When Bi2Te3 (R-3m) is measured, the formation enthalpy is -77.38 kJ/mol (273 K, metal solution calorimetry). LDA gives Bi2Te3 (R-3m) (remark: doubtful: it includes the strain energy of another functional's geometry) an enthalpy of formation of -0.20 eV/atom.
Experimentally, Si (Fd-3m) has a volume of 20.02 Å³/atom (diffraction). LDA predicts that diamond cubic Si (Fd-3m) has a volume of 19.6 Å³ per atom.